With r2SCAN+rVV10, we obtain for BeRbP (P63/mmc, #194) a density of 3.13 g/cm³, an energy above competing phases of 76 meV/atom and a cohesive energy of 3.27 eV/atom.
With r2SCAN+rVV10, we obtain for Ta4CoLiK6O12F6 (P-3m1, #164) a net magnetic moment of 0.0 μB/atom.
With r2SCAN, we obtain for TlPbBi2NiNb3O13 (P1) (temperature: 300) (remark: without scattering by spins) a lattice thermal conductivity in its best direction at 300 K by the Boltzmann equation in r2SCAN of 1.61 W/(m K), a mean lattice thermal conductivity with one isotope of each element at 300 K by the Boltzmann equation in r2SCAN of 1.56 W/(m K), a lattice thermal conductivity along a at 300 K by the Boltzmann equation in r2SCAN of 1.61 W/(m K), a lattice thermal conductivity along b at 300 K by the Boltzmann equation in r2SCAN of 1.58 W/(m K) and a lattice thermal conductivity along c at 300 K by the Boltzmann equation in r2SCAN of 1.56 W/(m K).
With HSE06+D3, we obtain for wurtzite cadmium sulphide (P63mc, #186) a volume of 25 Å³/atom. Experimentally, it has a volume of 25.12 Å³/atom (diffraction).